Computed values

yttrium aluminum nitride (YAl3N4) (space group No. 12), (100) surface, 19.8 Å slab; PBE; ionization energy 3.7 eV
sodium chromium selenide (NaCrSe2) (space group No. 166), I_Se, 1 of 14 replaced; PBEsol; total spin moment m_s of the cell 22 Bohr magnetons; maximum atom-resolved spin moment 2.954 Bohr magnetons
GaAl2PAs2 (space group No. 44), (010) surface, 6.0 Å slab; PBE; specific surface energy 0.8 J m-2
3C-aluminium nitride, (110) surface, 9.3 Å slab; SCAN; EA 2.9 eV [experiment: AlN (phase not stated): electron affinity = 1.9 eV (clean surface, approximate)]
hexagonal close-packed titanium; PBEsol; volume 17 Å^3/atom [experiment: volume = 17.64 Å³/atom (diffraction)]
AlGaTeSe, 2D sheet; PBEsol; average nearest-neighbor distance ⟨d_NN⟩ 2.511 Å; separation of the outermost nuclei along the surface normal 4.942 Å; a-axis lattice constant 3.902 Å; b 6.760 Å; Al–neighbour distance averaged over the 4 closest atoms 2.528 Å; Ga–neighbour distance averaged over the 4 closest atoms 2.566 Å
ZnCdO2, (110) film, about 9 Å thick ({100} on the underlying cubic axes), with Mn for the outermost Cd; HSE03; net magnetic moment μ 0.6 μ_B/atom
alpha-PbO2-type GeO2 (space group Pbcn), (100) surface, 4.4 Å film; HSE06@PBE; calculated lowest direct bandgap 3.783 eV [experiment: bulk GeO2 (rutile, P42/mnm): band gap = 4.6 eV]
GeBi2Te4 (space group R3m); r²SCAN (remark: doubtful: it includes the strain energy of another functional's geometry); ΔH_f -0.2 eV/atom [experiment: GeBi2Te4 (alloy, R-3m): formation enthalpy = -114 kJ/mol (quantitative DTA)]
PdNiGe2 (space group P21/m), (010) surface, 3.6 Å film; PET-OMat-S (machine-learned potential); specific surface energy 0.9 J m-2
intermetallic NaHg (space group No. 63), (001) surface, 10.7 Å slab; PBE; work function φ 2.9 eV
vanadium molybdenum hydride (VMoH) (space group No. 8), (010) surface, 7.9 Å slab; r²SCAN; work function φ 3.9 eV
indium(III) antimonide-I, (110) surface, 11.6 Å slab; LDA; EA 4.1 eV [experiment: electron affinity = 4.59 eV (single crystal, (110) face, photoelectric threshold minus gap)]
K2ZrWO6 (space group P4/mmm); r2SCAN+rVV10 (remark: doubtful); near-Fermi-level density of states (DOS, window half-width ≈ 0.4 eV) 0.080 states/eV per atom
Si3C (space group No. 156); GFN1-xTB (tight binding); near-Fermi-level density of states (DOS, window half-width ≈ 0.4 eV) 0.157 states/eV per atom
SnGeSe2 (space group P21/m), sheet, 1 layer; HSE06@PBE; calculated energy band gap 1.4 eV